| Formula | Space group | System | experiment | Method | Remark | Result |
|---|---|---|---|---|---|---|
| HgSe | Pnma | - | HgSe (F-43m): electron mass = 0.03 m_e (density-of-states) | r2SCAN+rVV10, without spin-orbit coupling, over all directions | - | m$_e$* 0.28 m_e |
| tetragonal Zr$_3$Pt$_4$Sb$_4$ | I-42m | - | - | r²SCAN | - | volume per atom 23 Å^3/atom |
| CdI2-type SiS$_2$ | - | carriers: electrons | - | full matrix elements in PBEsol, on HSE06's bands | - | μ$_n$ computed using full matrix elements 120 cm²/(V s) |
| triclinic LiCu$_4$B$_9$C$_{12}$N$_9$I$_5$ | P1 | gap: HSE06, wavelength: 589, thickness: 500 | - | r2SCAN+rVV10 with independent particles and HSE06's gap, at long wavelengths | - | index of refraction n(λ → ∞) at the independent-particle level 2.54; independent-particle birefringence Δn in the long-wavelength limit 0.889 |
| orthorhombic KNa$_2$Pb$_3$Mg$_3$In$_3$Se$_{12}$ | Imma | - | - | r²SCAN | - | calculated density 5.77 g/cc; ΔE vs. competing phases 66 meV atom⁻¹; cohesion energy 3.25 eV atom⁻¹ |
| tetragonal Rb$_2$Sn$_4$TeBr$_8$ | I4/m | - | - | HSEsol | - | calculated smallest direct band-gap energy E$_g$,dir 2.73 eV; calculated band-gap energy (incl. SOC) 2.60 eV; calculated density 4.31 g/cc; ΔE vs. competing phases 54 meV atom⁻¹ |
| triclinic Rb$_{24}$Th$_{12}$Se$_{37}$ | P1 | - | - | r2SCAN+rVV10 | - | calculated band gap E$_g$ 2.3 eV |
| hexagonal ZnBe$_3$Se$_4$ | P6$_3$mc | carriers: holes | - | PBEsol, with HSE06's band energies | - | acoustic-phonon contribution to the hole resistivity, to the nearest 5% 5 %; valence-band DOS mass m*$_{DOS}$ based on HSE06 band energies 0.56 m_e |
| hexagonal SrMg$_3$Hg$_2$ | P6/mmm | - | - | r²SCAN | - | E$_{form}$ -0.3 eV atom⁻¹ |
| tetragonal Zr$_2$Si | I4/mcm | - | - | r2SCAN with the coupling to phonons | - | Sommerfeld coefficient γ (r2SCAN, SOC-corrected where applicable) 3.77 mJ/(mol K²) |
| NaSrCaGeN3 | C2/m | - | - | r2SCAN with the gap of HSE06, with independent particles | - | optical constant k of the film at 193 nm 1.17; refractive index n of the film at 193 nm 2.22 |
| tetragonal KGaSe$_2$(211) | I-4m2 | - | - | r2SCAN+rVV10 | - | surface energy per unit area 0.5 J/m2 |
| cubic Cu$_4$ZnGa$_4$Al$_3$ | P-43m | - | - | r2SCAN, for the best-conducting or the mean polarisation | above a zero of ε1 at 2.15 eV that is too damped to count | energy ħω_pl of the lowest plasma resonance (highest-conductivity or mean polarisation) 14.72 eV |
| cubic ScNi | Pm-3m | - | - | r2SCAN, quasi-harmonic to first order | - | average linear CTE at 300 K (r2SCAN) 12.0 10⁻⁶/K; linear thermal expansivity α averaged from 300 K to 1000 K using the r2SCAN meta-GGA 12.6 10⁻⁶/K; Grüneisen γ (300 K, r²SCAN) 1.62; isochoric temperature derivative of pressure at 300 K from r2SCAN 4.13 MPa/K |
| rhombohedral Au$_6$Sn$_7$Si$_3$P$_{12}$ | R3 | - | - | r2SCAN+rVV10 | - | magnetization M 0.0 μB per atom |
| rhombohedral YSi$_8$O | R-3m | - | - | r²SCAN | - | calculated density 2.84 g/cc; ΔE vs. competing phases 12 meV atom⁻¹; cohesion energy 5.13 eV atom⁻¹ |
| tetragonal MgB$_2$ | I4$_1$/amd | - | MgB2 (P6/mmm): shear modulus = 115.6 GPa (polycrystal, 295 K, resonant ultrasound spectroscopy), Young's modulus = 272.5 GPa (ceramic, resonant ultrasound spectroscopy) | r²SCAN | - | shear modulus of elasticity 125 GPa; tensile modulus 298 GPa |
| trigonal HgBi$_2$(01-11) | P-3m1 | - | - | r2SCAN+rVV10 | - | electron work function 4.1 eV |
| Mo4Ga3Al17 | P321 | - | - | r²SCAN | - | calculated density 4.80 g/cc; ΔE vs. competing phases 13 meV atom⁻¹; cohesion energy 4.08 eV atom⁻¹; electronic DOS g(E$_F$) 0.17 per eV per atom |
| tetragonal RhTaO$_4$(100) | I4$_1$md | - | - | r²SCAN | - | IP 6.4 eV |
| orthorhombic Li$_2$CuVSe$_2$S$_2$ | Cmm2 | - | - | r²SCAN | - | E$_{form}$ -1.0 eV atom⁻¹ |
| orthorhombic CH$_2$B$_3$N$_3$ | Pmm2 | - | - | r2SCAN+rVV10 | - | bulk modulus B$_0$ 115 GPa |
| monoclinic AuPO$_4$ | C2/c | - | - | r²SCAN | - | calculated density 5.70 g/cc; ΔE vs. competing phases -123 meV atom⁻¹; cohesion energy 4.46 eV atom⁻¹ |
| HgSnSe3 | C222 | - | - | r2SCAN+rVV10 | - | calculated band gap E$_g$ 0.7 eV |